Task: estimate the r²SCAN result for CdZn3S4 (space group P-4m2) (on the lattice of CdZn3Se4).
Answer: calculated electronic band gap 1.7 eV
As measured, Cd0.25Zn0.75S (alloy, P63mc) has a band gap of 3.2 eV (film, optical absorption).

Task: estimate the r²SCAN result for rhombohedral KAlS₂ (space group R-3m).
Answer: average volume per atom 20 Å³ per atom

Q: What does SG4 give for tetragonal ordered Sc₀.₆₂₅Al₀.₃₇₅N (space group P4mm)?
A: The formation energy is -1.6 eV atom⁻¹.

Q: What does r²SCAN give for orthorhombic HfZr₂VN₄ (space group Pmmm) (remark: doubtful: it includes the strain energy of another functional's geometry)?
A: The formation energy is -1.8 eV atom⁻¹.

Task: estimate the LAK result for orthorhombic AlAsO₄ (space group Cmcm) (remark: doubtful).
Answer: hole conductivity effective mass (directional harmonic mean) 2.862 m0

Task: estimate the r²SCAN result for monoclinic ordered LaAl₀.₇₅Ga₀.₂₅ (space group Cm) (remark: doubtful: the cell and its end members may not have kept one structure).
Answer: mixing energy relative to LaGa and LaAl in the Cmcm structure -1.282 meV/atom

Q: What does LDA give for tetragonal CsRbGeBr₄ (space group I4mm)?
A: The formation energy is -1.6 eV atom⁻¹.

Q: What does r2SCAN+SOC give for tetragonal ordered Cd₀.₅Zn₀.₅SnBi₂ (space group I-4) (at a pressure of 4.5 GPa)?
A: The average volume per atom is 33 Å³ per atom.

Task: estimate the HSE06 result for tetragonal CdZrZn (space group P4/nmm).
Answer: average volume per atom 20 Å³ per atom

Q: What does LDA give for Al2Te5 (space group Cmc21) (+2% biaxial strain in the (001) plane, other dimensions held)?
A: The E_strained − E_unstrained is 4.884 meV/atom and the direction-averaged in-plane stress σip (positive for tension) is 1.188 GPa.

Q: What does evGW@r2SCAN give for Cd2Be2SSe3 (space group P3m1)?
A: The calculated electronic band gap is 2.5 eV.

Q: What does r²SCAN give for tetragonal AgIn₂PS₂ (space group I-4m2)?
A: The density ρ is 4.788 g/cc, the average nearest-neighbor distance ⟨dNN⟩ is 2.520 Å, the unit cell dimension a is 4.102 Å, the unit-cell edge length c is 17.83 Å and the average P-site bond length (4 nearest neighbors) is 2.535 Å.

Task: estimate the PET-OMat-S (machine-learned potential) result for tetragonal Co₂RuSi₂ (space group I4/mmm) ((001)-plane biaxial strain: +1%).
Answer: min. optical phonon freq. at Γ (imag. as negative) -55.62 cm-1

Q: What does HSE06+D3 give for Sb2S2Se (space group R-3m) (-1.5% biaxial strain in the (0001) plane)?
A: The unit cell dimension a is 3.849 Å, the unit-cell edge length c is 29.13 Å, the density ρ is 5.154 g/cc, the average nearest-neighbor distance ⟨dNN⟩ is 2.698 Å, the shortest Se nearest-neighbour distance is 2.944 Å and the distance from selenium to the furthest atom in its first coordination sphere is 2.944 Å.

Task: estimate the TM result for tetragonal ordered Li₀.₅Na₀.₅Al₀.₅Ga₀.₅S₂ (space group I-4).
Answer: conduction-band effective mass 0.37 m0

Q: What does HISS give for trigonal CaMn₂P₂ (space group P-3m1) (+0.75% axial strain in the [0001] direction)?
A: The maximum spin magnetic moment on a single atom is 4.572 Bohr magnetons.
Experimentally, unstrained CaMn2P2 (P-3m1) has an ordered moment of 4.2 μB (single crystal, for Mn, 6 K, single-crystal neutron diffraction).

Task: estimate the HISS result for rhombohedral Hf₂WAl₃ (space group R-3m) (+3% axial strain in the [0001] direction).
Answer: electronic DOS in a window of about ±0.2 eV centered on the Fermi energy 0.442 states/eV per atom, E_strained − E_unstrained 12.64 meV/atom and longitudinal stress in uniaxial tension (+) or compression (−) 7.601 GPa

Q: What does r²SCAN give for rhombohedral CdAl₄P₄Te (space group R3m)?
A: The average volume per atom is 23 Å³ per atom.

Task: estimate the MACE-MPA-0 (machine-learned potential) result for MgLaNi2P2 (space group P-3m1) (-1% biaxial strain in the (11-20) plane).
Answer: min. optical phonon freq. at Γ (imag. as negative) 95.33 cm-1

Q: What does MACE-MPA-0 (machine-learned potential) give for ScMnPb (space group P63/mmc)?
A: The min. optical phonon freq. at Γ (imag. as negative) is 54.41 cm-1.

Q: What does LDA give for monoclinic In₂BiSbS₄ (space group P2/m)?
A: The average volume per atom is 23 Å³ per atom.

Q: What does r2SCAN+D3(BJ) give for monoclinic ordered In₀.₇₅Ga₀.₂₅Te₀.₂₅S₀.₇₅ (space group Pm)?
A: The hole conductivity effective mass (directional harmonic mean) is 0.864 m0.

Q: What does r²SCAN give for orthorhombic ordered In₀.₇₅Al₀.₂₅As₀.₂₅P₀.₇₅ (space group Pmm2) (remark: without LO-TO splitting)?
A: The top zone-centre optical mode is 403 cm-1.

Q: What does SCAN give for AlBN2 (space group P-4m2) (at 4 GPa)?
A: The average volume per atom is 8 Å³ per atom.